formula; symmetry; lab value; functional; volume per atom [Å3/atom]
HfO2; P63mc; HfO2 (P21/c): volume = 11.53 Å³/atom (diffraction); PBE+D3(BJ); 13.2